Hf3VC4 (Pm-3m) | HSE06 | density of states N(E) averaged over approximately E_F ± 0.4 eV: 0.234 states/eV per atom | Hill-averaged shear modulus G_H: 199.9 GPa | E_Hill: 476.3 GPa | mixing energy relative to HfC and VC in the Fm-3m structure: 158.3 meV atom⁻¹ | Poisson's ratio (Voigt–Reuss–Hill average): 0.192 | polycrystalline longitudinal sound velocity: 6.798 km s⁻¹
Zr5TiN6 (P-3m1) | HISS | density of states N(E) averaged over approximately E_F ± 0.4 eV: 0.290 states/eV per atom
Cd4Zn3S6Se (R3m), at 1 GPa | HSE06 | lowest q = 0 optical phonon frequency ν_opt (minus sign if imaginary): 25.18 cm⁻¹
HfAuIn (Cmcm) | rSCAN | density of states N(E) averaged over approximately E_F ± 0.2 eV: 0.371 states/eV per atom
rock salt ZrC, -1% uniaxial strain along [111] | r²SCAN | lowest q = 0 optical phonon frequency ν_opt (minus sign if imaginary): 402.5 cm⁻¹
Fr2K2OBr2 (I4/mmm) | r²SCAN | volumetric mass density: 4.481 g/cm3 | average nearest-neighbor distance: 2.947 Å | a-axis length: 5.327 Å | c-axis lattice parameter: 18.28 Å | mean bond length between the Br site and its 9 nearest neighbours: 3.698 Å
CsCaBr2Cl (Cmmm) | r²SCAN | volumetric mass density: 3.478 g/cm3 | average nearest-neighbor distance: 2.983 Å | a-axis length: 10.71 Å | b: 11.40 Å | c-axis lattice parameter: 5.763 Å | mean Cl–neighbor distance (2 nearest neighbors): 2.702 Å
InPOS3 (P1), on the lattice of GaPOS3 | r²SCAN | average nearest-neighbor distance: 1.880 Å | average distance from the In site to its first coordination shell: 2.113 Å
PtRh2 (I4/mmm) | GGA-PBEsol | mean atomic volume: 14 Å^3/atom
Ca2MgPd2 (Immm), +0.8% biaxial strain in the (001) plane | HSEsol | density of states N(E) averaged over approximately E_F ± 0.2 eV: 0.348 states/eV per atom | strain energy: 0.924 meV atom⁻¹ | ⟨σ_∥⟩ (tension positive): 0.888 GPa
In4NAs3 (R3m), -2.4% biaxial strain in the (0001) plane | HSE06 | mean atomic volume: 24 Å^3/atom
CuCrO2 (Cmcm), +1.5% uniaxial strain along [100] | B3PW91 | maximum atom-resolved spin moment: 2.828 Bohr magnetons [measured: CuCrO2 (R-3m): ordered moment 2.8 μB (for Cr, give or take 0.2, the largest moment of an elliptical helix, at 5 K, by neutron diffraction, on a single crystal)]
Li2NaInCl6 (R3), -2.4% biaxial strain in the (10-10) plane | r2SCAN+D3(BJ) | calculated minimum vertical band gap: 4.386 eV
In3BN2SbP (Cm) | PET-OMAD-S (machine-learned potential) | lowest q = 0 optical phonon frequency ν_opt (minus sign if imaginary): 62.75 cm⁻¹
CaAuF5 (P-1), -1% biaxial strain in the (001) plane | GGA-PBEsol | lowest q = 0 optical phonon frequency ν_opt (minus sign if imaginary): 51.11 cm⁻¹ | mean clamped-ion dielectric constant: 2.334 | orientationally averaged refractive index in the long-wavelength limit: 1.528
Pd2Ag2Al (I4/mmm) | HSE06 | calculated band gap: 0.0 eV
Sc3AsS2Se4 (Cm), +2.25% uniaxial strain along [010] | MS-PBEl | calculated band gap: 1.1 eV
MnHfN2 (P3m1), on the lattice of ZnHfN2 | LDA (remark: doubtful: the cell isn't fully relaxed) | magnetic moment: 0.3 μB per atom
CaPbTi2O6 (Pmm2) | r²SCAN | mean atomic volume: 13 Å^3/atom
CaAl2Ge2 (C2/m) | LDA | density of states N(E) averaged over approximately E_F ± 0.4 eV: 0.125 states/eV per atom
Pt3Zn (I4/mmm) | HISS+SOC | density of states N(E) averaged over approximately E_F ± 0.2 eV: 0.625 states/eV per atom | average Fermi velocity: 3.119 10⁵ m/s
RbIrS2 (R3m) | r²SCAN | m_h* (harmonic average over directions): 0.969 m_e
BaRh2Sb2 (I4/mmm) | HSE06 | elastic stiffness constant C33: 73.07 GPa | elastic stiffness constant C44: 37.54 GPa | Poisson's ratio (Voigt–Reuss–Hill average): 0.282 | polycrystalline longitudinal sound velocity: 3.778 km s⁻¹ | polycrystalline transverse sound velocity: 2.080 km s⁻¹ | Debye temperature (elastic): 237.7 K
BaAg2Sn2 (I4/mmm), +1.5% biaxial strain in the (100) plane | PET-OMAD-S (machine-learned potential) (remark: without LO-TO splitting) | highest optical phonon frequency at Γ: 151 cm⁻¹